Compound, Symmetry, System, Method, Remark, Result, observed
Sr2Hf7O16, No. 148, -, G0W0@r2SCAN, -, "calculated minimum direct gap minus fundamental gap from G0W0, excluding exciton binding 0.21 eV", -
AgSbTeO6, P-31c, -, r2SCAN, -, ε_∞ (polaron model input) 4.05; ε_static (polaron model input) 8.8; mean longitudinal optical phonon energy ħω_LO 48 meV, -
Zn5SeS4, I-4m2, -, "the study of doping limits (r2SCAN, against HSE06's band edges)", -, "upper limit of the Fermi level under n-type doping, measured down from the CBM 0.109 eV; p-type Fermi level limit above E_v -0.33 eV", -
LuTiSi, P4/nmm, -, r2SCAN, -, maximum local magnetic moment 0.65 Bohr magnetons; saturation magnetisation μ_0M_s 0.10 T; absolute DOS spin polarization at E_F 33 %; magnetic energy difference ΔE = E_other − E_FM (lowest-energy other order) 14 meV per magnetic atom, -
Sr5Nb4O15, No. 165, -, HSE06, -, calculated energy gap 4.47 eV, "optical gap = 4.04 eV (at an unstated temperature, from the onset of diffuse reflectance, on a powder)"
BiAlO3, No. 54, -, "the study of doping limits (r2SCAN, against HSE06's band edges)", -, "upper limit of the Fermi level under n-type doping, measured down from the CBM 0.32 eV", -
Zr3TiO8, No. 2, (21-1)-oriented surface, r2SCAN, -, VBM depth below vacuum 7.01 eV, -
orthorhombic LaYO3, -, -, r2SCAN+rVV10, -, density ρ 6.05 g/cm3; energy relative to competing phases 12 meV atom⁻¹; cohesive energy (E_coh) 7.24 eV atom⁻¹, -
BaIn2O4, No. 14, -, r2SCAN, -, bulk modulus 125 GPa, -
Na2ZnPtO4, No. 10, -, "a calculation of effective masses (r2SCAN on HSE06's structure, without spin-orbit coupling)", -, electron effective mass for density of states calculations 1.18 m_0; hole DOS mass 3.22 m_0; average hole effective mass 1.48 m_0; closest approach in energy of the next band to the lowest conduction band in the vicinity of the CBM 1.15 eV; effective electron mass m_n* in the direction of lowest mass 0.76 m_0; m*_e along the heaviest axis 1.11 m_0, -
RbLaO2, R-3m, -, "RPA on RPBE's orbitals, for r2SCAN's lowest face", -, E_surf (RPA) 0.56 J/m2, -
Ni3Pt, No. 47, -, r2SCAN, -, maximum local magnetic moment 0.90 Bohr magnetons; saturation magnetisation μ_0M_s 0.69 T; absolute DOS spin polarization at E_F 74 %; magnetic energy difference ΔE = E_other − E_FM (lowest-energy other order) 39 meV per magnetic atom, Ni0.75Pt0.25 (alloy): saturation moment per atom = 0.44 μB
Sm5Ir3, No. 130, (101)-oriented surface, r2SCAN, perhaps lowered by a distortion, surface energy γ 1.15 J/m2, -
Cs2Al2O3(O2), Cm, -, r2SCAN+rVV10, -, magnetic moment per atom 0.00 μ_B/atom, -
BaAl2Te2Se2, No. 66, (023)-oriented surface, r2SCAN+rVV10, may be polar, surface energy γ 0.45 J/m2, -
Na2SiTeO6, R3, -, r2SCAN, -, atomic volume 11.4 A^3/atom, -
popovite (Cu5O2(AsO4)2), -, -, HSE06, -, atomic volume 11.9 A^3/atom, -
TaPt6Al, No. 123, (111)-oriented surface, r2SCAN, -, surface energy γ 2.11 J/m2, -
MgHg3Se4, No. 215, (100)-oriented surface, RPBE, relaxed again to a volume 10% larger than its try's, E_ads(H) from RPBE 0.99 eV, -
Ba3SrRu2O9, No. 15, (110)-oriented surface, r2SCAN+rVV10, perhaps lowered by a distortion, surface energy γ 1.20 J/m2, -
high carnegieite (NaAlSiO4), -, -, r2SCAN, -, optical dielectric constant calculated with r2SCAN 2.22, -
Fe2NiGa inverse Heusler alloy, -, -, r2SCAN, -, magnetic moment per atom 1.33 μ_B/atom, "saturation moment per atom = 1.222 μB (inverse Heusler, Hg2CuTi type, SQUID magnetometry)"
Mg2HfIn3, No. 65, -, r2SCAN, -, bulk modulus 70 GPa, -
BaC2O2N4·3H2O, No. 62, -, r2SCAN+rVV10, -, calculated energy gap 4.62 eV, -